| crystal | space group | case | functional | remark | result | measured |
|---|---|---|---|---|---|---|
| CaHgSn | - | (10-10) film, about 8 Å thick, with Cd for the outermost Hg | r2SCAN | - | electronic density of states near the Fermi level (within about 0.2 eV) 0.584 states/eV per atom | - |
| monoclinic BiAu$_{2}$In | #6 | neutral bismuth monovacancy (V$_{Bi}$), pure-element reservoirs, 24-atom supercell | PBEsol | - | defect formation enthalpy ΔH$_{f}$ 1.13 eV | - |
| Nb2CoSi2 | C2/m | Fe substituting for Co, 1 in 6 | r2SCAN | - | lattice constant a 9.684 Å; unit-cell parameter b 3.668 Å; lattice parameter c 9.082 Å; average bond length at the dopant site (4 nearest neighbors) 2.235 Å; volume change per atom 0.092 % | - |
| tetragonal Pd$_{4}$La$_{2}$Ge$_{3}$Si | #115 | silver replacing palladium (Ag$_{Pd}$) (site 1 of 3), 1-in-16 replacement | HSE06 | - | electronic density of states near the Fermi level (within about 0.4 eV) 0.390 states/eV per atom | - |
| MgPb2S2Se | P-3m1 | (10-10) surface, 14.0 Å film | PBEsol | - | theoretical energy band gap 0.53 eV | - |
| moganite (SiO2) | C2/c | H substituting for O (site 1 of 3), 1 in 24 | HLE16 | - | theoretical ε(lowest unoccupied) − ε(highest occupied) 3.447 eV | - |
| Nb2Ir2In | P4/mbm | - | rev-vdW-DF2 | doubtful: it includes the strain energy of another functional's geometry | enthalpy of formation -0.36 eV per atom | - |
| monoclinic Bi$_{3}$AsTe$_{3}$ | #11 | - | r2SCAN | - | theoretical energy band gap 0.16 eV | - |
| monoclinic Sb$_{4}$S$_{2}$SeTe$_{3}$ | #8 | sheet, 2 monolayers | r²SCAN+D3(BJ) | doubtful | electron affinity χ 5.64 eV | - |
| MgPt7 | Fm-3m | Ag substituting for Pt (next to 12 Pt), 1 in 28 | optB88-vdW | doubtful: it includes the strain energy of another functional's geometry | substitution energy E$_{sub}$ 0.55 eV | - |
| monoclinic Al$_{3}$Sc$_{2}$Ge$_{2}$ | #12 | - | r2SCAN | - | electronic density of states near the Fermi level (within about 0.4 eV) 0.294 states/eV per atom; shear modulus (VRH average) 65.88 GPa; VRH Young's modulus 160.1 GPa; ν$_{VRH}$ 0.215; longitudinal acoustic velocity (polycrystalline average) 6.529 km s⁻¹; v$_{t}$ (polycrystal) 3.934 km s⁻¹ | - |
| rhombohedral Ga$_{2}$ZnRhSc$_{4}$ | #166 | neutral zinc on the gallium site (Zn$_{Ga}$), 32-atom supercell | r2SCAN | - | mean radial displacement of the defect's first coordination shell (positive outward) -0.007 Å; largest displacement of a host atom 0.110 Å | - |
| Ca2CdAs2 | Cmc21 | - | HSE06 | - | theoretical energy band gap 1.56 eV | band gap = 1.0 eV (UV/vis absorption) |
| orthorhombic ordered In$_{0.125}$Al$_{0.875}$As | #25 | neutral arsenic monovacancy (V$_{As}$) (site 2 of 6), 32-atom supercell | r2SCAN | - | mean radial displacement of the defect's first coordination shell (positive outward) -0.122 Å; largest displacement of a host atom 0.133 Å | - |
| rhombohedral TiHf$_{3}$K$_{4}$S$_{8}$ | #166 | - | PET-MAD-S 1.6 (machine-learned potential) | - | shear modulus (VRH average) 33.95 GPa; VRH Young's modulus 85.56 GPa; single-crystal elastic constant C11 113.3 GPa; single-crystal elastic constant C12 33.35 GPa; single-crystal elastic constant C13 34.83 GPa; single-crystal elastic constant C33 102.5 GPa | - |
| Ti3NbC2N2 | Pm | - | HSE06 | - | electronic density of states near the Fermi level (within about 0.4 eV) 0.281 states/eV per atom | - |